We ran MACE-MPA-0 (machine-learned potential) on MoSiC2 (P63mc) (-2% biaxial strain in the (0001) plane) (remark: without LO-TO splitting) and found that its highest Γ-point phonon frequency is 694 1/cm.

When GaAlSbBi (Pmm2) is calculated with DFT-PBE (remark: without LO-TO splitting), the highest Γ-point phonon frequency is 295 1/cm.

When TaAs (I41md) (+1.6% (001) biaxial strain) is calculated with DFT-PBEsol (remark: without LO-TO splitting), the highest Γ-point phonon frequency is 255 1/cm. Experiment gives unstrained TaAs (non-centrosymmetric body-centred tetragonal, I41md) a highest zone-centre phonon of 260.9 cm⁻¹ (single crystal, 300 K, polarized Raman scattering).

We ran DFT-PBEsol on BiSb (R3m) (+1.5% [0001] uniaxial strain) (remark: without LO-TO splitting) and found that its highest Γ-point phonon frequency is 126 1/cm.

When WZ AlAs ((10-10)-plane biaxial strain: -3%, cell clamped out of plane) is calculated with GFN1-xTB (tight binding) (remark: without LO-TO splitting), the highest Γ-point phonon frequency is 398 1/cm. As measured, unstrained AlAs (zinc blende, F-43m) has a highest zone-centre phonon of 363 cm⁻¹ (Raman).

We ran PET-OMat-S+D3(BJ) (machine-learned potential) on C40 CrSi2 (remark: without LO-TO splitting) and found that its highest Γ-point phonon frequency is 489 1/cm. In the lab, it shows a highest zone-centre phonon of 456 cm⁻¹ (single crystal, 295 K, circularly polarised Raman).

We ran Tersoff (force field) on ordered Si0.125Ge0.875 (P-43m) (-0.8% (111) biaxial strain) (remark: without LO-TO splitting) and found that its highest Γ-point phonon frequency is 420 1/cm.

We ran SevenNet-0 (machine-learned potential) on InCuO (Cmme) (remark: without LO-TO splitting) and found that its highest Γ-point phonon frequency is 662 1/cm.

We ran DFT-PBE on ordered Si0.5Ge0.5 (P3m1) (remark: without LO-TO splitting) and found that its highest Γ-point phonon frequency is 475 1/cm. Measurements on Si0.5Ge0.5 (diamond-type random alloy, Fd-3m) find a highest zone-centre phonon of 490 cm⁻¹ (film, 300 K, Raman scattering).

We ran DFT-r2SCAN on SnSiGe2 (P3m1) (remark: without LO-TO splitting) and found that its highest Γ-point phonon frequency is 385 1/cm.

When In2NP (Pmc21) (+1% [100] uniaxial strain) is calculated with SevenNet-l3i5+D3(BJ) (machine-learned potential) (remark: without LO-TO splitting), the highest Γ-point phonon frequency is 471 1/cm.

We ran DFT-r2SCAN on TiGeO4 (F-43m) (under an applied pressure of 6 GPa) (remark: without LO-TO splitting) and found that its highest Γ-point phonon frequency is 1124 1/cm.

We ran MACE-MPA-0 (machine-learned potential) on ZrNb2MoN4 (P2/m) (remark: without LO-TO splitting) and found that its highest Γ-point phonon frequency is 505 1/cm.

We ran MACE-MPA-0 (machine-learned potential) on CsCl-type PdIn (remark: without LO-TO splitting) and found that its highest Γ-point phonon frequency is 131 1/cm.

When YInO3 (R32) is calculated with MACE-MPA-0+D3(BJ) (machine-learned potential) (remark: without LO-TO splitting), the highest Γ-point phonon frequency is 571 1/cm. In the lab, YInO3 (P63cm) shows a highest zone-centre phonon of 611 cm⁻¹ (powder, 295 K, Raman).

When GeSi3 (R3m) (+1.5% biaxial strain in the (0001) plane) is calculated with PET-OMat-S (machine-learned potential) (remark: without LO-TO splitting), the highest Γ-point phonon frequency is 470 1/cm. In experiments on Si0.75Ge0.25 (diamond-type random alloy, Fd-3m), the highest zone-centre phonon is 502 cm⁻¹ (film, 300 K, Raman scattering).